Calculated properties

3R-YCuO$_{2}$, substitutional calcium impurity at the yttrium site (Ca$_{Y}$), 1 out of 7
functional: HSE
theoretical widest gap near the Fermi level: 3.464 eV
theoretical gap between filled and empty levels: 0.000 eV
net spin moment of the cell: 1 μB
largest spin moment on one atom: 0.187 μB
experimental value: undoped YCuO2 (phase not stated): optical gap = 3.5 eV

CaN6 (Fddd)
functional: evGW0@r²SCAN
theoretical widest gap near the Fermi level: 6.902 eV
theoretical gap between filled and empty levels: 6.902 eV

Cs$_{2}$TeI$_{6}$ (Fm$\bar{3}$m), substitutional selenium impurity at the iodine site (Se$_{I}$), 1 out of 24
functional: HSE
theoretical widest gap near the Fermi level: 1.868 eV
theoretical gap between filled and empty levels: 0.000 eV
experimental value: undoped Cs2TeI6 (Fm-3m): optical gap = 1.59 eV (UV-vis reflectance)

rhombohedral BiAlO$_{3}$, substitutional iron impurity at the aluminum site (Fe$_{Al}$), 1 out of 8
functional: LC-ωPBE
theoretical widest gap near the Fermi level: 8.307 eV
theoretical gap between filled and empty levels: 8.307 eV
net spin moment of the cell: 5 μB
largest spin moment on one atom: 4.225 μB

Cs2CdSnCl6 (Fm-3m), S substituting for Cl, 1 in 18
functional: r²SCAN
theoretical widest gap near the Fermi level: 1.500 eV
theoretical gap between filled and empty levels: 0.000 eV

In8PoS7Se4 (Cm), close pair
functional: HSE
theoretical widest gap near the Fermi level: 1.823 eV
theoretical gap between filled and empty levels: 1.823 eV
interaction energy of the pair (negative for attraction): 0.347 eV

Zn$_{5}$Te$_{2}$SSe$_{2}$ (P1)
functional: mBJ
theoretical widest gap near the Fermi level: 2.601 eV
theoretical gap between filled and empty levels: 2.601 eV

Cd4S3Se (Pm), neutral Cd vacancy (site 4 of 4), 32-atom cell
functional: HSE
theoretical widest gap near the Fermi level: 1.990 eV
theoretical gap between filled and empty levels: 0.000 eV

Cs$_{2}$K$_{2}$OsO$_{4}$ (C2/m), substitutional indium impurity at the osmium site (In$_{Os}$), 1 out of 4
functional: GGA-PBEsol
remark: doubtful
theoretical widest gap near the Fermi level: 0.721 eV

Ba$_{2}$SrSeO$_{6}$ (Fm$\bar{3}$m), substitutional phosphorus impurity at the oxygen site (P$_{O}$), 1 out of 24
functional: r²SCAN
theoretical widest gap near the Fermi level: 1.891 eV
theoretical gap between filled and empty levels: 0.000 eV

CsMnF$_{4}$ (P4/n), substitutional cadmium impurity at the manganese site (Cd$_{Mn}$), 1 out of 4
functional: HISS
theoretical widest gap near the Fermi level: 4.514 eV
theoretical gap between filled and empty levels: 4.514 eV
net spin moment of the cell: 11 μB
largest spin moment on one atom: 3.438 μB

Pb3O4 (Pbam), Br substituting for O (3-fold site), 1 in 16
functional: DFT-LDA
theoretical widest gap near the Fermi level: 0.691 eV
theoretical gap between filled and empty levels: 0.000 eV
experimental value: undoped Pb3O4 (red lead, P42/mbc): band gap = 2.14 eV